DFT results

SnS2 (tin disulfide), 2D form, +4.5% biaxial strain in its plane by LDA (remark: without LO-TO splitting) → highest-frequency Γ mode without LO–TO splitting 329 cm-1
beta-tin germanium (I4_1/amd) by PET-OMAD-S (machine-learned potential) → GH 35.84 GPa, aggregate Young's modulus Y (VRH) 93.14 GPa, relative energy vs. the P63/mmc polymorph 156.2 meV/atom; vs expt.: Ge (Fd-3m): shear modulus = 54.8 GPa, Young's modulus = 128 GPa
Ge3Si2 (R-3m), -2.4% biaxial strain in the (0001) plane by Tersoff (force field) → volume per atom 20.7 Å3/atom
Zn4GeSiO8 (P3m1) by rigid-ion Morse (force field) → GH 36.67 GPa, aggregate Young's modulus Y (VRH) 99.47 GPa, elastic tensor component C11 140.0 GPa, elastic tensor component C12 99.03 GPa, elastic tensor component C13 65.99 GPa, elastic tensor component C33 339.0 GPa
PtTe2 (platinum ditelluride) (Fd-3m) by HSE03 → calculated Eg 0.00 eV; vs expt.: PtTe2 (layered 1T, P-3m1): band gap = 0.5 eV (monolayer, scanning tunneling spectroscopy)
BaMoS3 (P63/mmc), +1.6% biaxial strain in the (11-20) plane by SevenNet-l3i5 (machine-learned potential) → volume per atom 23.3 Å3/atom
RuIr2Ni (P3m1) by PBEsol → enthalpy of formation 0.07 eV per atom
KBr (potassium bromide) (P6_3/mmc) by r2SCAN0 → calculated Eg 6.37 eV; vs expt.: KBr (NaCl structure, Fm-3m): band gap = 7.5 eV (approximate value)
Sb2Te3 (antimony telluride) (R-3m), -1.5% biaxial strain in the (0001) plane by PBE+D3(BJ) → wavenumber of the lowest-lying optical phonon at the Brillouin zone centre (negative if imaginary) 51.57 cm-1
zinc blende aluminum phosphide (F-43m) by PET-OMAD-S (machine-learned potential) → volume per atom 20.5 Å3/atom
YIn2N3 (P-3m1) by PET-MAD-S 1.6 (machine-learned potential) → wavenumber of the lowest-lying optical phonon at the Brillouin zone centre (negative if imaginary) 103.4 cm-1
2H-gallium phosphide, +3.6% shear strain between [0001] and [11-20] by revPBE → strain energy Es 3.546 meV/atom, τ 1.480 GPa